Simulation summary

DFT (PBEsol) gives ZrPtSi$_2$ (Pmc2$_1$, orthorhombic) a density of electronic states g(E) within roughly 0.4 eV on either side of the Fermi level of 0.466 states/eV per atom.

MACE-MPA-0 (machine-learned potential) gives a 2D sheet of Y$_6$I$_5$Cl (remark: doubtful: the cell and its end members may not have kept one structure) an enthalpy of mixing from the two-dimensional end members YCl and YI of the same structure type of 2.724 meV/atom.

PBE+D3(BJ) predicts that a sheet of SnPtS2Se2 (C2/m) (2 layers) has an electron band mass of 0.52 m_0.

SevenNet-0+D3(BJ) (machine-learned potential) predicts that La$_3$YZr$_4$O$_{14}$ (R$\bar{3}$m, rhombohedral) (remark: doubtful: the cell and its end members may not have kept one structure) has a mixing energy relative to La$_2$Zr$_2$O$_7$ and Y$_2$Zr$_2$O$_7$ in the Fd$\bar{3}$m structure of 2.914 meV/atom.

r2SCAN meta-GGA predicts that the (11$\bar{2}$0) facet of Mg$_2$SSe (R3m, rhombohedral) (8.3 Å thick) has an EA of 3.05 eV.

Measurements on AlN (phase not stated) find a density of 3.26 g/cm³ (298 K, hexagonal). DFT (PBE) predicts that layered hexagonal AlN (P6$_3$/mmc, hexagonal) has a lattice parameter a of 3.322 Å, a c of 4.192 Å, a theoretical density of 3.398 g cm⁻³, a mean distance to the closest neighbouring atom of 1.918 Å and a minimum nearest-neighbour distance of 1.918 Å.

Measurements on ZnS (phase not stated) find an ionisation energy of 7.5 eV (photothreshold). HSE06@PBE gives the (10$\bar{1}$0) facet of 6H-ZnS (P6$_3$mc, hexagonal) (10.9 Å thick) an ionization energy of 5.87 eV.

PBE0@PBE predicts that SnGe2STe2 (Cm) has a calculated band gap E$_g$ of 1.45 eV.

DFT-LDA gives a 2D sheet of TiSnSe$_4$ (P2/m, monoclinic) (4-layer-thick film) a calculated band gap E$_g$ of 0.00 eV.

DFT-LDA predicts that HfZrAl (Ima2) has a density of electronic states g(E) within roughly 0.4 eV on either side of the Fermi level of 1.000 states/eV per atom.

HSE06@PBE gives the (11-20) surface of LaYO3 (P3m1) (3.8 Å film) an ionization energy of 5.53 eV.

DFT (PBE) predicts that a neutral Cl vacancy (site 1 of 2) in a sheet of Zr4N4Cl3Br (36-atom cell) (remark: doubtful) has a WF of 4.30 eV.

In the lab, AgO4I (I41/a) shows a volume of 14.51 Å³/atom (diffraction). r2SCAN meta-GGA predicts that AgO4I (I41/a) has a volume of 14.2 A^3/atom.

HSE06@PBE gives the (100) facet of Na$_4$ZrCO$_6$ (C2, monoclinic) (14.0 Å thick) an EA of 1.32 eV.

Experimentally, BN (hexagonal (layered), P63/mmc) has a smallest direct gap of 6.42 eV (film, 300 K, photocurrent excitation spectroscopy). rSCAN gives the (110) facet of BN (F$\bar{4}$3m, cubic) (12.7 Å thick) a calculated direct gap E$_g$,dir of 3.649 eV.

AM05 gives CoNiBr$_4$ (C2/m, monoclinic) (remark: doubtful: it includes the strain energy of another functional's geometry) an E$_f$ of -0.32 eV atom⁻¹.

r2SCAN meta-GGA gives substitutional Bi on the Si site (next to 5 Si, 1 Ta and 4 W) in TaW$_3$Si$_8$ (Fmmm, orthorhombic) (1/16 substitution) a density of electronic states g(E) within roughly 0.4 eV on either side of the Fermi level of 0.195 states/eV per atom.

DFT (PBEsol) predicts that the (110) facet of double perovskite LiBa$_2$ReO$_6$ (Fm$\bar{3}$m, cubic) (8.6 Å thick) has a mean distance to the closest neighbouring atom of 2.054 Å, a separation of the film's two opposite outermost atomic planes of 8.291 Å and a minimum nearest-neighbour distance of 1.787 Å.

SevenNet-l3i5 (machine-learned potential) gives the neutral F vacancy (3-fold site) in MgF$_2$ (Imma, orthorhombic) (F-rich environment, 24 atoms per supercell) an E$_f$ of 6.52 eV.

r2SCAN+rVV10+SOC predicts that substitutional F on the N site (next to 6 Ti) in HfTi$_2$N$_3$ (P$\bar{3}$m1, trigonal) (1/12 substitution) has a density of electronic states g(E) within roughly 0.4 eV on either side of the Fermi level of 0.402 states/eV per atom.

AM05 predicts that the (10$\bar{1}$0) facet of wurtzite AlP (P6$_3$mc, hexagonal) (6.7 Å thick) has an EA of 3.85 eV.

Experimentally, ZrO2 (phase not stated) has an electron affinity of 2.4 eV. WC gives the (100) facet of t-ZrO$_2$ (7.2 Å thick) an EA of 2.52 eV.

DFT (PBEsol) predicts that the (110) facet of Cs$_2$SiF$_6$ (Fm$\bar{3}$m, cubic) (6.3 Å thick) has a specific surface energy of 0.15 J m⁻².

DFT (PBE) gives SiS$_2$O$_6$ (P2$_1$/c, monoclinic) an E$_f$ of -1.53 eV atom⁻¹.

DFT (PBEsol) gives the (11$\bar{2}$0) facet of Nb$_2$AlC MAX phase (P6$_3$/mmc, hexagonal) (4.7 Å thick) (remark: doubtful: it includes the strain energy of another functional's geometry) a specific surface energy of 2.88 J m⁻².

r2SCAN meta-GGA predicts that the (11-20) surface of NaSn2As2 (R-3m) (8.1 Å film) has a density of electronic states g(E) within roughly 0.2 eV on either side of the Fermi level of 0.516 states/eV per atom.

r2SCAN meta-GGA predicts that InGaS$_2$ (Pmn2$_1$, orthorhombic) (remark: doubtful: it relaxed to a cell whose proportions differ from the given one's by over 8%) has a calculated widest band gap in the vicinity of the Fermi level of 2.321 eV and a calculated energy gap between occupied and unoccupied states of 2.321 eV.

As measured, IrSn2 (Fm-3m) has a = 6.338 Å (fluorite type). DFT (PBEsol) predicts that IrSn2 (Fm-3m) has a lattice parameter a of 6.337 Å.

DFT (PBE) predicts that substitutional C on the P site (next to 2 Al, 1 Ga and 1 P) in Ga$_2$AlP$_3$ (C2/m, monoclinic) (8.33% C-doped) has a lattice parameter a of 19.87 Å, a b-axis lattice constant of 3.794 Å, a c of 6.815 Å, an average distance from the impurity site to the 4 nearest atoms of 2.006 Å and a relative variation of the volume per atom of -4.554 %.

DFT (PBEsol) gives the (11$\bar{2}$0) facet of HgZnSSe (P3m1, trigonal) (4.0 Å thick) a mean distance to the closest neighbouring atom of 2.354 Å, a separation of the film's two opposite outermost atomic planes of 2.907 Å and a minimum nearest-neighbour distance of 2.237 Å.

HSE06@PBE gives a sheet of Ga2SeS (P3m1) (3 layers) a calculated direct gap E$_g$,dir of 2.146 eV.

DFT (PBE) gives the neutral Hg vacancy in CdHgSSe (R3m, rhombohedral) (28-site supercell) a calculated widest band gap in the vicinity of the Fermi level of 0.224 eV and a calculated energy gap between occupied and unoccupied states of 0.000 eV.